DFT results

With r²SCAN, we obtain for Heusler Co2SnTi a formation enthalpy of -0.37 eV atom⁻¹. Measurements on it find a formation enthalpy of -0.398 eV/atom (powder, 298 K, high-temperature direct synthesis calorimetry). With r²SCAN, we obtain for Cu2FePt in #25 a formation enthalpy of -0.11 eV atom⁻¹. Calculations on Bi2In5Mg12 in #12 with r²SCAN yield a formation enthalpy of -0.07 eV atom⁻¹. With r²SCAN, we obtain for Tb2ZrS5 in Pnma a formation enthalpy of -2.20 eV atom⁻¹. With r²SCAN, we obtain for H8K2Mg3 in #12 a formation enthalpy of -0.30 eV atom⁻¹. With r²SCAN, we obtain for LaPt2ScSn2 in #164 a formation enthalpy of -1.11 eV atom⁻¹. With r2SCAN+U+rVV10, we obtain for Br8MnTl5 in #5 a formation enthalpy of -0.93 eV atom⁻¹. Calculations on AsGaSc4Te2 in #10 with r²SCAN yield a formation enthalpy of -1.23 eV atom⁻¹. Calculations on F6KNaPt in #149 with r²SCAN yield a formation enthalpy of -2.33 eV atom⁻¹. Calculations on As2Cd in #14 with r2SCAN+rVV10 yield a formation enthalpy of -0.11 eV atom⁻¹. Experiment gives As2Cd (I4122) a formation enthalpy of -4.2 kcal/mol (298 K). With r2SCAN+rVV10, we obtain for Bi2FrIn in #15 a formation enthalpy of -0.32 eV atom⁻¹. With r2SCAN+U, we obtain for Ag3F8Mn in #21 a formation enthalpy of -1.77 eV atom⁻¹. Calculations on Al3Hf2Pd in #194 with r²SCAN yield a formation enthalpy of -0.68 eV atom⁻¹. Calculations on GeMn3Nb2 in #194 with r²SCAN yield a formation enthalpy of -0.24 eV atom⁻¹. Calculations on GaO4RbSi in #159 with r²SCAN yield a formation enthalpy of -2.55 eV atom⁻¹. Calculations on Cm6OsBr10 in #2 with r2SCAN+rVV10 yield a formation enthalpy of -1.67 eV atom⁻¹.